1. monoclinic InAuNiSn (No. 12): r2SCAN+rVV10 mean atomic volume 19.3 Å³/atom
2. AgAlS2 (Pna21): PET-MAD-S 1.6 (machine-learned potential) mean atomic volume 21.4 Å³/atom; vs experimental value: AgAlS2 (P3m1): volume = 18.14 Å³/atom (diffraction)
3. trigonal Mg2Ag3In (No. 164): r2SCAN+D3(BJ)-ATM mean atomic volume 18.2 Å³/atom
4. monoclinic SrAgCrTe3 (No. 11): GGA-PBEsol mean atomic volume 26.0 Å³/atom
5. RuBC (Amm2): GGA-PBEsol mean atomic volume 8.9 Å³/atom
6. CaGe2P2 (C2/m): r2SCAN+rVV10 mean atomic volume 20.4 Å³/atom
7. orthorhombic FeNi3Ga12 (No. 38): MACE-MPA-0 (machine-learned potential) mean atomic volume 16.3 Å³/atom
8. orthorhombic IrCu (No. 70): mBEEF mean atomic volume 12.6 Å³/atom
9. hexagonal NaBC (No. 194): PET-MAD-S 1.6 (machine-learned potential) mean atomic volume 9.4 Å³/atom
10. wilkmanite (Ni3Se4) (C2/m): PET-OMAD-S (machine-learned potential) mean atomic volume 16.0 Å³/atom; vs experimental value: volume = 16.79 Å³/atom (diffraction)
11. orthorhombic HfZr3Mo2Ge4 (No. 38): GGA-PBEsol mean atomic volume 17.3 Å³/atom
12. orthorhombic TiNbNi2 (No. 74): r²SCAN mean atomic volume 13.8 Å³/atom